Simulation summary

At the BLYP level, HfMoGe (space group Pnma) shows a mean density of states in a window of roughly ±0.4 eV centred on E_F of 0.497 states/eV per atom.
According to GGA-PBEsol, Sr4PbTe4Se (space group Cm) (remark: doubtful) has a CBM effective mass of 0.20 m₀.
According to r²SCAN, Mg2In (space group P-62m) has a density of 3.984 g/cc, a mean nearest-neighbor separation of 2.968 Å, a lattice parameter a of 8.158 Å, a lattice parameter c of 3.545 Å and a mean bond length between the In site and its 9 nearest neighbours of 3.030 Å. When Mg2In (P-62m) is measured, a = 8.27, c = 3.42 Å (Fe2P type).
At the AM05 level, half-Heusler TiIrSb shows a total (electronic + ionic) dielectric constant of 25.8.
According to GGA-PBEsol, NaGaH2 (space group Cmcm) has a mean atomic volume of 14.1 Å3/atom.
According to optB88-vdW, ordered GaP0.4Sb0.6 (space group Imm2) (remark: doubtful: the gap is so narrow that the bands may be crossed or inverted) has a calculated E_gap of 0.03 eV. When GaP0.4Sb0.6 (alloy, zinc blende, F-43m) is measured, the band gap is 1.04 eV (film, 300 K, spectroscopic ellipsometry).
According to r²SCAN, Li3MoO3F3 (space group R3) (at 6 GPa) has a lattice parameter a of 4.917 Å, a lattice parameter c of 13.53 Å, a density of 3.901 g/cc, a mean nearest-neighbor separation of 1.849 Å, a shortest Mo–neighbor distance in the first coordination shell of 1.739 Å and a longest Mo–neighbour distance in the first coordination sphere of 1.739 Å.
At the HSE12 level, NbOsSb (space group F-43m) shows a calculated minimum direct band gap of 2.518 eV, a modulus of rigidity (Hill average) of 91.12 GPa, a VRH-averaged elastic modulus E of 239.5 GPa, a C11 of 336.0 GPa, a C12 of 154.8 GPa and a C44 of 91.45 GPa.
According to v2-sregTM, Zr2VW (space group R-3m) has a net spin moment of 0.00 μB/atom.
According to r2SCAN+SOC, Ta2W5 (space group R-3m) has a mean density of states in a window of roughly ±0.2 eV centred on E_F of 0.345 states/eV per atom.
At the GAM level, In3Al2P2Sb3 (space group R3m) shows an enthalpy of formation of 0.20 eV/atom.
According to HSE, Pb3Zn2S3Te2 (space group R3m) has a density of 6.856 g/cc, a mean nearest-neighbor separation of 2.739 Å, a lattice parameter a of 4.118 Å, a lattice parameter c of 54.60 Å and a mean bond length between the Zn site and its 6 nearest neighbours of 2.875 Å.
At the SevenNet-l3i5 (machine-learned potential) level, SnPbZn2SeTe3 (space group Pm) shows an enthalpy of formation of -0.38 eV/atom.
According to optB86b-vdW, InGa3Te4I4 (space group P1) (remark: doubtful: it includes the strain energy of another functional's geometry) has an enthalpy of formation of -0.53 eV/atom.
According to WC, Li5Pt (space group P4/mmm) has a mean density of states in a window of roughly ±0.2 eV centred on E_F of 0.353 states/eV per atom, a modulus of rigidity (Hill average) of 13.34 GPa, a VRH-averaged elastic modulus E of 34.04 GPa, a C11 of 39.19 GPa, a C12 of 29.75 GPa and a C13 of 19.13 GPa.
At the PET-OMat-S (machine-learned potential) level, HfZrSbP (space group R3m) shows a compression modulus of 112 GPa.
According to DFT-LDA, AgYAl (space group P63/mmc) has a mean density of states in a window of roughly ±0.2 eV centred on E_F of 0.616 states/eV per atom.
At the HSEsol level, RhPt2Zn (space group Cmmm) shows a frequency of the lowest Γ-point optical mode (negative values denote imaginary frequencies) of 74.40 cm-1.
At the HSE level, SrCu2S2 (space group P-3m1) shows a calculated minimum direct band gap of 2.166 eV.
At the GGA-PBEsol level, CoPd3 (space group P4/mmm) shows a mean atomic volume of 13.7 Å3/atom.
At the r²SCAN level, Al3P2As (space group Pmm2) shows a frequency of the lowest Γ-point optical mode (negative values denote imaginary frequencies) of 79.97 cm-1, a directionally averaged lattice thermal conductivity κ_L at 300 K of 46.24 W/m·K and a directionally averaged lattice thermal conductivity at 300 K without isotope scattering of 46.24 W/m·K.
At the optB88-vdW level, Tl3Cd2Cl7 (space group I4/mmm) shows a modulus of rigidity (Hill average) of 8.39 GPa, a VRH-averaged elastic modulus E of 22.91 GPa, a C11 of 52.48 GPa, a C12 of 13.34 GPa and a C13 of 18.38 GPa.
According to r²SCAN, BaSrIrGa (space group R3m) has a lattice parameter a of 4.359 Å, a lattice parameter c of 25.58 Å, a density of 5.763 g/cc and a mean nearest-neighbor separation of 2.897 Å.
According to N12, Al2CoRh3Ni2 (space group Fmmm) has a mean density of states in a window of roughly ±0.4 eV centred on E_F of 1.005 states/eV per atom, a spin polarisation near the Fermi level of -21.10 % and a largest single-site spin moment (m_max) of 1.212 μ_B.
At the r2SCAN+SOC level, Pd2AuCu3 (space group P4/mmm) shows a mean density of states in a window of roughly ±0.2 eV centred on E_F of 0.263 states/eV per atom.
According to optB86b-vdW, Ti2Zr2BiSb (space group Cmcm) has a mean density of states in a window of roughly ±0.4 eV centred on E_F of 1.046 states/eV per atom.
According to r2SCAN+D3(BJ), WNbS4 (space group P-6m2) has a mean atomic volume of 18.7 Å3/atom.
At the HSE level, Ca2PtGaO6 (space group R-3) (remark: without LO-TO splitting) shows a top zone-centre optical mode of 764 cm-1.
According to GGA-PBEsol, Ti2GeN (space group R-3m) has a frequency of the lowest Γ-point optical mode (negative values denote imaginary frequencies) of 123.3 cm-1, a 300 K lattice-scattering resistivity in the basal plane of 19.36 uOhm cm, a c-axis resistivity due to electron-phonon scattering at 300 K of 34.70 uOhm cm, an electron-phonon coupling parameter of 0.515 and an electron mean free path at 300 K of 4.697 nm.
According to DFT-LDA, P2S (space group P21/m) (remark: doubtful: it includes the strain energy of another functional's geometry) has an enthalpy of formation of -0.12 eV/atom. Measurements on P4S2 (phase not stated) find a formation enthalpy of -104 kJ/mol (298 K).
According to r²SCAN, MgZn2O3 (space group I-4m2) (under 10 GPa) has a mean atomic volume of 11.1 Å3/atom.
At the rev-vdW-DF2 level, K4SnPbSe2Te2 (space group Pm) shows a harmonic mean of the directional hole effective masses of 0.552 m₀.